{"compound": "NaCu3HfSnO6", "space_group": "C2", "method": "r2SCAN meta-GGA", "E_f [eV per atom]": -1.8}
{"compound": "Li8TlBi2GaO12", "space_group": "No. 3", "method": "r2SCAN meta-GGA", "E_f [eV per atom]": -1.7}
{"compound": "MgCdSi2As4", "space_group": "No. 7", "method": "r²SCANh", "E_f [eV per atom]": -0.3}
{"compound": "MgCdSb4SiBr8", "space_group": "No. 8", "method": "r²SCAN+rVV10", "E_f [eV per atom]": -0.8}
{"compound": "Sr3C14O3", "space_group": "No. 2", "method": "r²SCAN+rVV10", "E_f [eV per atom]": -0.8}
{"compound": "CoIr3Be4", "space_group": "No. 229", "method": "r2SCAN meta-GGA", "E_f [eV per atom]": -0.5}
{"compound": "Fe2ZrGa", "space_group": "No. 225", "method": "r2SCAN meta-GGA", "E_f [eV per atom]": -0.1}
{"compound": "Li4NH", "space_group": "No. 88", "method": "HSE06 hybrid DFT", "E_f [eV per atom]": -0.4}
{"compound": "VFeCuB6", "space_group": "No. 194", "method": "r2SCAN meta-GGA", "E_f [eV per atom]": -0.1}
{"compound": "Y5Ga4", "space_group": "No. 62", "method": "r2SCAN meta-GGA", "E_f [eV per atom]": -0.7}
{"compound": "Ca2ZrO4", "space_group": "Pmc21", "method": "r2SCAN meta-GGA", "E_f [eV per atom]": -3.4}
{"compound": "CrTa2Re2O15", "space_group": "No. 5", "method": "r²SCAN+rVV10", "E_f [eV per atom]": -2.1}
{"compound": "Co2MnGe", "space_group": "No. 44", "method": "r2SCAN meta-GGA", "E_f [eV per atom]": -0.1, "observed": "Co2MnGe (Fm-3m): formation enthalpy -126.4 kJ/mol (powder, 298 K, high-temperature direct synthesis calorimetry)"}
{"compound": "SrCa2SnTe4", "space_group": "No. 123", "method": "r²SCAN+rVV10", "E_f [eV per atom]": -1.5}
{"compound": "ThHf7C8", "space_group": "No. 225", "method": "DFT-LDA", "E_f [eV per atom]": -0.8}
{"compound": "CsCa3SiAs", "space_group": "No. 113", "method": "r2SCAN meta-GGA", "E_f [eV per atom]": -0.8}
{"compound": "Ag3TaO4", "space_group": "No. 217", "method": "r2SCAN meta-GGA", "E_f [eV per atom]": -1.4}
{"compound": "Ni11Ge3Se2", "space_group": "No. 139", "method": "r²SCAN+rVV10", "E_f [eV per atom]": -0.3}
{"compound": "Be3(PO4)2", "space_group": "No. 146", "method": "r2SCAN meta-GGA", "E_f [eV per atom]": -2.7}
{"compound": "CuPt2O3", "space_group": "No. 12", "method": "r2SCAN meta-GGA", "E_f [eV per atom]": -0.6}
{"compound": "CsBa2Au3", "space_group": "No. 63", "method": "r2SCAN meta-GGA", "E_f [eV per atom]": -0.7}
{"compound": "Sc7IrMo8O32", "space_group": "No. 12", "method": "r²SCAN+U", "E_f [eV per atom]": -2.6}
{"compound": "PdHf8C4Br8", "space_group": "No. 156", "method": "GGA-PBEsol", "E_f [eV per atom]": -1.1}
{"compound": "SiCl2", "space_group": "No. 62", "method": "r²SCAN+rVV10", "E_f [eV per atom]": -1.2}
{"compound": "NH4Cd2F5", "space_group": "P21/m", "method": "r²SCAN+rVV10", "E_f [eV per atom]": -1.7}
{"compound": "Y3InSe5", "space_group": "No. 11", "method": "r²SCAN+rVV10", "E_f [eV per atom]": -1.8}
{"compound": "Tc2NiRu", "space_group": "No. 63", "method": "r2SCAN meta-GGA", "E_f [eV per atom]": -0.1}
{"compound": "Sc2Al2S2F7", "space_group": "No. 139", "method": "SCAN", "E_f [eV per atom]": -3.4}
{"compound": "Na2Ti6O13", "space_group": "No. 12", "method": "HSE06 hybrid DFT", "E_f [eV per atom]": -3.0, "observed": "formation enthalpy -6320 kJ/mol (powder, 298.15 K, hydrofluoric acid solution calorimetry)"}
{"compound": "La9Ni38", "space_group": "R-3m", "method": "r2SCAN meta-GGA", "E_f [eV per atom]": -0.2}
{"compound": "KTh2Ga2Ge2N2", "space_group": "P-3m1", "method": "r²SCAN+rVV10", "E_f [eV per atom]": -1.0}
{"compound": "PtScO2", "space_group": "R-3m", "method": "r2SCAN meta-GGA", "E_f [eV per atom]": -2.4}